A sheet of SbNbS4 [P2/m] (2 layers) was studied in PBE+D3(BJ), where its WF equals 5.57 eV.
In the lab, Li3Sb (Fm-3m) shows a smallest direct gap of 3.1 eV (film, optical). Within PBE0@PBE, the (0001) surface of hexagonal Li3Sb [P63/mmc] (8.3 Å film) is found to have a calculated lowest direct bandgap of 2.628 eV.
Within HSE06@PBE, tetragonal barium tin tetrafluoride is found to have a calculated E_gap of 4.47 eV.
Within vdW-DF2, the (110) surface of B2 NiMn [Pm-3m] (10.1 Å film) (remark: doubtful: it includes the strain energy of another functional's geometry) is found to have a surface energy γ of 1.52 J m-2.
Within HSE06, the (1 1 0) surface plane of ScAlN2 (scandium aluminum nitride) [P4/mmm, no. 123] (film thickness 10.7 Å) is found to have a calculated lowest direct bandgap of 2.515 eV.
HfSnGe4Si2O16 [C2/m, no. 12] was studied in PBE (remark: doubtful: it includes the strain energy of another functional's geometry), where its formation energy per atom equals -1.99 eV per atom.
NaLaTe2 (sodium lanthanum telluride) [R-3m, no. 166] was studied in vdW-DF-C09 (remark: doubtful: it includes the strain energy of another functional's geometry), where its formation energy per atom equals -1.40 eV per atom.
TaNbN2 (tantalum niobium nitride) [Cm, no. 8] was studied in r2SCAN, where its electronic DOS in a window of about ±0.4 eV centered on the Fermi energy equals 0.068 states/eV per atom.
magnesium silver antimonide [I-4m2, no. 119] ((001) biaxial strain, ε_∥ = +1.2%) was studied in TPSS, where its electronic DOS in a window of about ±0.4 eV centered on the Fermi energy equals 0.153 states/eV per atom.
Within PBEsol, a 2D slab of Ta3Te4S2 is found to have an electronic DOS in a window of about ±0.4 eV centered on the Fermi energy of 0.518 states/eV per atom.
The (100) surface of Hf4TiC5 [C2/m] (4.6 Å film) was studied in PBEsol, where its mean nearest-neighbor separation equals 2.117 angstrom, its slab thickness between the outermost nuclei equals 3.334 angstrom and its shortest interatomic distance equals 2.063 angstrom.
Within PBE, Ga substituting for Si (next to 1 C) in GeSi3C3Sn [P3m1] (1 in 12) (remark: doubtful) is found to have an energy of substitution of -0.09 eV.